Computed values

[PBE0@PBE] h-BN in P6₃/mmc (remark: doubtful: the step to a band edge, which was taken from another method's bands, may not hold here): calculated direct gap Eg,dir = 5.561 eV [experiment: BN (hexagonal (layered), P63/mmc): smallest direct gap 6.42 eV (film, 300 K, photocurrent excitation spectroscopy)]